Simulation summary

cubic Mo6ReRh (Pm-3) was studied in DFT-r2SCAN, where its average volume per atom equals 15.4 Å³/atom. Within DFT-r2SCAN, Li3In2 (R-3m) is found to have a phonon-limited resistivity at 300 K along the most conductive direction (r2SCAN) of 10.34 μΩ-cm, a resistivity anisotropy ρ_max/ρ_min (r2SCAN) of 1.55, a ρph(77 K) from Ziman's formula with r2SCAN of 1.89 μΩ-cm, a temperature coefficient of the phonon-limited resistivity at 300 K in r2SCAN of 0.371 % per K, a Drude mean free time of electrons at 300 K from the r2SCAN functional of 13.9 fs and a r2SCAN plasma frequency of 5.49 eV. Within DFT-PBEsol, cubic ScRu2Zn (Fm-3m) is found to have a ρ of 8.99 g/cm^3 and a total DOS at the Fermi energy of 0.92 per eV per atom. Within the Bethe-Salpeter equation (on r²SCAN's bands), monoclinic KPt3(CN)7 (C2) (gap: HSE06) is found to have an Eb^BSE (lowest singlet exciton) of 0.980 eV, a splitting between the lowest singlet and the lowest bright exciton of 0.000 meV, a splitting between the lowest singlet and the first non-dark singlet of 0.000 meV, a total oscillator strength of the lowest bright exciton of 0.85 per nm³, a lowest bright exciton oscillator strength for optimally polarised light of 2.6 per nm³ and an E(S1) − E(T1) of 300.3 meV. Within HSE06 with spin-orbit coupling where it matters, trigonal ZrSeS (P3m1) is found to have an electron band mass of 0.66 mₑ. Within DFT-r2SCAN, trigonal Na3Sb(AsF6)2F6 (P-3) (remark: without LO-TO splitting) is found to have a highest Γ-point phonon frequency of 742 cm-1. Within DFT-r2SCAN, tetragonal FeAu3 (P4/mmm) is found to have a transport spin polarization (negative if minority spins dominate) of 0.0 %, a smallest unscreened plasma frequency for any polarisation direction of 3.34 eV, a maximum directional plasma frequency ωp,max of 4.66 eV, a ρλ product of 13.4 10⁻¹⁶ Ω m², a minimum ρλ over the transport axes of 11.2 10⁻¹⁶ Ω m² and a resistivity times electron mean free path along the axis where the product is largest of 21.6 10⁻¹⁶ Ω m². Within derived from harmonic phonons (r²SCAN+U, with PBEsol+U's Born charges), monoclinic Li10Ni2Mn3O15 (C2/m) is found to have a volumetric specific heat at 298 K from r2SCAN+U harmonic phonons of 3.63 MJ/(m³·K). Within DFT-PBEsol, orthorhombic Ra2AuTl (Pmma) is found to have a ρ of 9.41 g/cm^3 and a total DOS at the Fermi energy of 0.62 per eV per atom. Within r²SCAN+rVV10, monoclinic CsIn3Ga2Te8 (C2/m) is found to have a net magnetic moment μ of 0.00 μ_B/atom. Within DFT-r2SCAN, rhombohedral LaIn3O6 (R3) is found to have an electron band mass of 0.30 mₑ. Li2TiO3 (Imm2) (temperature: 300) was studied in Boltzmann equation in r²SCAN, where its directionally averaged lattice contribution to the thermal conductivity at 300 K (DFT, r2SCAN) equals 9.7 W/(m K), its minimum principal component of κph(300 K) from the BTE at the r²SCAN level equals 6.05 W/(m K), its lattice thermal conductivity anisotropy ratio κ_max/κ_min at 300 K (BTE, r2SCAN) equals 2.23, its mean relative phonon linewidth at 300 K (BTE, r2SCAN) equals 3.8 % and its wave-like tunneling fraction of the lattice thermal conductivity at 300 K from the Boltzmann transport equation with r2SCAN equals 6 %. When Li2TiO3 (C2/c) is measured, the thermal conductivity is 3 W/(m K) (polycrystal, 300 K, laser flash diffusivity and heat capacity).